Calculated properties

We ran PBE+D4 on Al1 As2 Ga1 (P3m1) (at p = 2 GPa) and found that its effective mass of electrons is 0.07 m_0.
When dipotassium disulfide (KS) (P6₃/mmc) is calculated with DFT (PBEsol), the effective mass of electrons is 0.61 m_0.
We ran DFT (LDA) on InAlSb2 (P3m1) and found that its θD^el is 240.4 K.
We ran PET-OMat-S (machine-learned potential) on Ca1 Co10 Ti1 (P6/mmm) (under biaxial strain of -3% in the (0001) plane) and found that its V/N is 12.6 Å³/atom.
When Br3 Cl1 Na4 (Pm3̄m) (at p = 2 GPa) is calculated with DFT (PBEsol), the lowest zone-centre optic mode frequency (negative when imaginary) is 52.46 cm-1, the one-third of the trace of the high-frequency dielectric tensor is 2.924, the static refractive index n(0) averaged over directions is 1.710 and the signed birefringence (nε − nω) is 0.000.
We ran rigid-ion Morse (force field) on ilmenite-type MnGeO3 (R-3) and found that its V/N is 10.5 Å³/atom. Measurements on MnGeO3 (Pbca) find a volume of 12.07 Å³/atom (diffraction).
When Ag1 Gd1 In3 Rh1 (Pmma) is calculated with PBE+U, the unit cell dimension a is 9.081 Å, the unit-cell parameter b is 3.863 Å and the c-axis length is 7.600 Å.
When CrFeO3 (R3c) (+2% biaxial strain in the (0001) plane) is calculated with DFT (PBE), the strain perpendicular to the (0001) plane is -1.961 %.
We ran MACE-MPA-0 (machine-learned potential) on Ge4SSe2Te (Pm) (Pm order with 67% unlike pairs) (remark: doubtful: it includes the strain energy of another functional's geometry) and found that its energy relative to the Pm ordering with 44% unlike pairs is 2.621 meV atom⁻¹.
When YLuSi2O7 (C2) (+2% uniaxial strain along [001]) is calculated with DFT (PBEsol), the effective mass of electrons is 0.47 m_0.
We ran PET-OMAD-S (machine-learned potential) on HgC2Se2 (Pc) and found that its lowest zone-centre optic mode frequency (negative when imaginary) is 26.58 cm-1.
We ran GLLB-SC on ZrSi2O6 (C222) (on the lattice of GeSi2O6) and found that its effective mass of electrons is 0.81 m_0.
When γ′-Ni3Al (Pm-3m) (at 4 GPa) is calculated with DFT (r2SCAN), the mean density of states in a window of roughly ±0.2 eV centred on EF is 0.568 states/eV per atom, the average electron speed at the Fermi level is 3.236 10⁵ m/s, the spin polarisation near the Fermi level is -62.29 % and the maximum spin magnetic moment on a single atom is 0.323 μB. When Ni3Al (cubic Cu3Au type (L1_2), Pm-3m) at ambient pressure is measured, the ordered moment is 0.075 μB (for Ni, magnetisation).
When HfTiO4 (Pc) (+1% biaxial strain in the (001) plane, other dimensions held) is calculated with DFT (PBE), the calculated minimum direct energy gap is 2.827 eV.
When MoSTe (R3m) is calculated with PBE+D2, the mh* (harmonic average over directions) is 0.896 m_0.
When MnFe2Ir4Ni5 (Pmmm) is calculated with DFT (PBEsol), the density ρ is 14.21 g/cm3, the avg. NN distance rNN is 2.533 Å, the unit cell dimension a is 3.595 Å, the unit-cell parameter b is 3.680 Å, the c-axis length is 10.86 Å and the average distance from the Ir site to its 12 nearest neighbors is 2.576 Å.
When Au1 In1 Te2 (P3m1) is calculated with DFT (r2SCAN), the calculated Eg is 0.00 eV.
We ran PET-OMat-S (machine-learned potential) on FeTi2Te3Se (Cm) and found that its G_VRH is 32.01 GPa and its isotropic Young's modulus in the Voigt–Reuss–Hill (VRH) scheme is 75.86 GPa.
When Hf4Zr2NbN7 (C2/m) (+3% uniaxial strain along [001]) is calculated with SCAN, the mean density of states in a window of roughly ±0.4 eV centred on EF is 0.324 states/eV per atom.
When beta′-AgZn (Pm-3m) is calculated with PET-OMat-S (machine-learned potential), the E_f is -0.05 eV/atom. Experiment gives it a formation enthalpy of -6.27 kJ/mol (β-brass (B2), 298 K).
When Ge1 Si14 Sn1 (P4̄m2) is calculated with DFT (PBEsol), the E_f is 0.05 eV/atom.
We ran SevenNet-l3i5 (machine-learned potential) on LaIr2 (Fd-3m) and found that its V/N is 19.3 Å³/atom. As measured, LaIr2 (Fd-3m) has a volume of 18.92 Å³/atom (diffraction).
When Sn2InTaO6 (P4/mmm) is calculated with DFT (PBE), the E_f is -1.68 eV/atom.
We ran DFT (r2SCAN) on Cr1 O6 Ti1 Tl4 (C2/c) and found that its total magnetic moment per atom is 0.25 μB/atom.